Crystal; Symmetry; Case; measured; Functional; Remark; Result
Cr2NbC3; P-3m1; -; -; GGA-PBE; -; V/N 9.6 Å^3/atom
wurtzite zinc(II) sulfide; -; -; volume = 19.81 Å³/atom (diffraction); GGA-PBE; -; V/N 20.2 Å^3/atom
Rb2PtGe2; P-3m1; -; -; PET-OMat-S (machine-learned potential); -; enthalpy of formation -0.09 eV per atom
CoRuMoNb; #47; (001)-plane biaxial strain: -1.2%; -; MACE-MPA-0 (machine-learned potential); -; "E_strain 3.617 meV/atom; direction-averaged in-plane stress σip (positive for tension) -3.434 GPa"
V2ZrN3; #139; -; -; PET-OMAD-S (machine-learned potential); -; minimum optical phonon frequency ω_min at the Γ point (imaginary modes negative) 76.85 cm⁻¹
cadmium(II) sulfide (CdS); #194; (11-20)-plane biaxial strain: +1%; unstrained CdS (phase not stated): band gap = 2.42 eV (direct, bulk); PBEsol+D3; -; calculated band gap Eg 0.68 eV
ordered Mg0.25Cd0.5Zn0.25O; #6; sheared by +3.6% between the [100] and [010] axes; -; SCAN; -; calculated band gap Eg 0.87 eV
tetragonal perovskite VPbO3; -; under biaxial strain of +2.25% in the (001) plane, other dimensions fixed; -; CHGNet 0.3.0 (machine-learned potential); doubtful: it relaxed to a cell whose proportions differ from the given one's by over 8%; "E_strain 7.539 meV/atom; direction-averaged in-plane stress σip (positive for tension) 3.304 GPa"
NaI; Fm-3m; -; band gap = 5.9 eV (300 K, Tl-activated scintillator); PBE0; -; calculated band gap Eg 5.45 eV
AlB2N3; #12; -; -; r2SCAN+rVV10; -; "lattice constant a 13.57 Å; b-axis lattice constant 2.652 Å; cell parameter along the c axis 8.355 Å; mass density 2.433 g/cm^3; avg. NN distance rNN 1.493 Å; β angle of the conventional unit cell 124.7 deg"
HgZn2Te3; P63mc; -; -; Stillinger-Weber (force field); -; V/N 30.0 Å^3/atom
In3Y2BN6; #8; -; -; PET-OMat-S (machine-learned potential); -; V/N 14.9 Å^3/atom
rhodium aluminide (RhAl); #156; -; -; PET-OMat-S (machine-learned potential); -; V/N 14.4 Å^3/atom
HfRb4Se4; #215; -; -; GGA-PBE; doubtful; hole effective mass (harmonic mean over directions) 5.068 m_0
PtSnS4; #10; (100)-plane biaxial strain: -1%; -; LDA; -; calculated minimum vertical band gap 1.111 eV
Ti2NbHf3C6; #12; -; -; PET-MAD-S 1.6 (machine-learned potential); -; minimum optical phonon frequency ω_min at the Γ point (imaginary modes negative) 111.0 cm⁻¹
PbAl2GeI2; -; 2D sheet; -; GGA-PBE; -; calculated band gap Eg 0.00 eV
K5F3Cl2; #166; under an applied pressure of 3 GPa; -; PET-MAD-S 1.6 (machine-learned potential); -; V/N 21.1 Å^3/atom
ZrVSiGe; Pmm2; +2.4% biaxial strain in the (001) plane, other dimensions held; -; vdW-DF-cx; -; calculated band gap Eg 0.00 eV
PbP; -; sheet; -; PBE0@PBE; -; calculated band gap Eg 1.59 eV
Ti2NbSi6; #21; -; -; RPBE; -; electronic density of states near the Fermi level (within about 0.2 eV) 0.307 states/eV per atom
ZnSbBiO; #129; under an applied pressure of 3 GPa; -; r²SCAN; -; V/N 19.5 Å^3/atom
Ga6Sb5As; P3m1; -; -; PBE+D3(BJ); doubtful: it includes the strain energy of another functional's geometry; enthalpy of formation -0.13 eV per atom
ordered ZnGa1.5Al0.5O4; #166; -; -; PET-OMat-S+D3(BJ) (machine-learned potential); -; V/N 10.4 Å^3/atom
ordered AlP0.25Sb0.75; #25; (001)-plane biaxial strain: +1%; -; GGA-PBEsol; -; V/N 27.1 Å^3/atom
rock-salt AgCl; Fm-3m; -; band gap = 3.25 eV (0 K, indirect); GGA-PBEsol; -; calculated band gap Eg 0.73 eV
alpha-AuO2F6; -; -3% uniaxial deformation along [100]; -; rev-vdW-DF2; doubtful: the average over energy may be far from the value at the Fermi level itself, and can even change the other way; electronic density of states near the Fermi level (within about 0.2 eV) 0.954 states/eV per atom
CuAu-ordered In0.5Ga0.5Sb; -; -; -; PBE+D3(BJ); -; V/N 31.9 Å^3/atom
ordered Ba0.5Sr0.5Cd2Sb2; #10; fixed BaCaCd4Sb4 cell; -; GGA-PBE; -; "avg. NN distance rNN 3.000 Å; ⟨dNN⟩ (Sr site, 6-fold coordination) 3.392 Å"
Cd4S3Se; P3m1; -; -; Stillinger-Weber (force field); -; V/N 25.5 Å^3/atom
magnesium metaniobate (MgNb2O6); #136; -; MgNb2O6 (Pbcn): volume = 11.31 Å³/atom (diffraction); GGA-PBE; -; V/N 11.7 Å^3/atom
ordered Cd0.5Zn0.5S0.75Se0.25; #156; -; -; Stillinger-Weber (force field); without LO-TO splitting; highest Γ-point phonon frequency 444 cm⁻¹